Simulation summary

Experimentally, Cr2Te3 (P-31c) has a net moment of 0.8 μB/atom (from magnetisation measurements). chromium(III) telluride in R3̄ was studied in LDA, where its net magnetic moment equals 0.0 μB/atom.
In experiments on Ga0.5In0.5As (alloy), the band gap is 0.8 eV (polycrystal, 100 K, direct, n = 5e16 to 2.5e18 cm-3, photoconductivity). Within PBE0, GaInAs2 in P3m1 (on the lattice of GaInP2) is found to have a calculated band gap of 1.8 eV.
titania in P3₂21 (+0.8% biaxial strain in the (0001) plane) was studied in PBE, where its lowest optical phonon at the zone centre (negative if imaginary) equals 34.59 cm⁻¹.
When unstrained PbHfO3 (perovskite, Pbam) is measured, the band gap is 3.4 eV (optical measurement). lead hafnate in Amm2 (on the lattice of PbTiO3) was studied in PBE, where its calculated smallest direct gap equals 2.680 eV.
As measured, InN (F-43m) has a highest zone-centre phonon of 457 cm⁻¹ (film, Raman scattering). wurtzite InN in P63mc (+3% biaxial strain in the (0001) plane) was studied in GFN1-xTB (tight binding) (remark: without LO-TO splitting), where its highest zone-center phonon frequency equals 413 cm-1.
Within PBEsol, ordered Ge₀.₂₅Si₀.₇₅ in Cm (-1.5% uniaxial strain along [100]) is found to have a volume of 21 Å³/atom.
Within PBE, SnBi₂Te₄ in I4̄m2 (at 2 GPa) is found to have a change in volume of -4.835 %.
Within rev-vdW-DF2, Pt₃SeS₅ in P3m1 (+3% biaxial strain in the (0001) plane) is found to have an energy relative to the unstrained cell of 20.52 meV/atom and a mean in-plane stress, positive in tension of 5.944 GPa.
Measurements on Al2O3 (C2/m) find a = 11.86, c = 5.63 Å (powder, X-ray diffraction, on the paper's own axes). Measurements on unstrained Al2O3 (θ, monoclinic, C2/m) find a density of 3.56 g/cm³. θ-Al2O3 in C2/m (-1.2% uniaxial strain along [001]) was studied in PBEsol, where its lattice constant a equals 11.88 Å, its lattice constant b equals 2.920 Å, its lattice constant c equals 5.569 Å, its density equals 3.607 g/cm³, its mean distance to the nearest neighbour equals 1.788 Å and its shortest distance from Al to its first shell of neighbours equals 1.755 Å.
BST50 in Cm (+3% biaxial strain in the (001) plane) was studied in PBE, where its lattice constant a equals 5.850 Å, its lattice constant b equals 5.829 Å, its lattice constant c equals 7.800 Å, its density equals 5.203 g/cm³, its mean distance to the nearest neighbour equals 2.044 Å and its shortest distance from Sr to its first shell of neighbours equals 2.619 Å.
ZrTi₂SnS₈ in C2/m (+3% uniaxial strain along [100]) was studied in GFN1-xTB (tight binding) (remark: doubtful: it relaxed to a cell whose proportions differ from the given one's by over 8%), where its energy relative to the unstrained cell equals 1.272 meV/atom and its uniaxial stress, positive in tension equals 0.907 GPa.
Within PBEsol, cubic strontium stannate (remark: doubtful) is found to have a mean distance to the nearest neighbour of 2.201 Å, a lattice constant a of 4.066 Å and a mean distance from the Sn site to its 6 nearest neighbours of 2.033 Å.
LiCuO2 in R-3m was studied in MACE-MPA-0 (machine-learned potential) (remark: not the ground state), where its volume equals 9 Å³/atom.
Within PBEsol, B2 TiRu in Pm3̄m is found to have a bulk modulus of 238 GPa.
LiH in Fm-3m (+2% biaxial strain in the (001) plane) was studied in PBEsol, where its energy relative to the unstrained cell equals 1.831 meV/atom and its mean in-plane stress, positive in tension equals 1.774 GPa.
Within PBEsol, RhCu in Pmma (-2.4% uniaxial strain along [010]) is found to have a net magnetic moment of 0.3 μB/atom.
Within LDA, ordered K₀.₅Li₀.₅Te in P6₃/mmc (remark: doubtful: it includes the strain energy of another functional's geometry) is found to have a formation energy of -0.7 eV/atom.
Al4B2N3P3 in P3m1 was studied in rev-vdW-DF2, where its density equals 2.950 g/cm³, its mean distance to the nearest neighbour equals 1.963 Å, its lattice constant a equals 3.020 Å, its lattice constant c equals 18.85 Å and its mean distance from the P site to its first shell of neighbours equals 2.100 Å.
Within PBE, NbW2Mo2Si10 in Fmmm (+0.8% biaxial strain in the (100) plane) is found to have a calculated band gap of 0.0 eV.
Within LAK, Ag₂AuSn in Pmm2 is found to have a density of states within about 0.2 eV of the Fermi level of 0.246 states/eV per atom.
Y₃Mn₂Sn₂ in Pbcm was studied in PBE, where its largest spin moment on one atom equals 3.080 μB.
SrCaHf₂O₆ in I4̄2m was studied in optB86b-vdW, where its mean electron effective mass equals 0.81 m_e.
In the lab, unstrained SiC (3C, F-43m) shows a smallest direct gap of 6.0 eV (298 K). 4H-silicon carbide (+1.2% biaxial strain in the (0001) plane) was studied in GW (G0W0@PBE), where its calculated smallest direct gap equals 4.289 eV.
Within PET-MAD-S 1.6 (machine-learned potential), NaAg₄Cl₅ in C2/m (remark: without LO-TO splitting) is found to have a highest zone-center phonon frequency of 196 cm-1.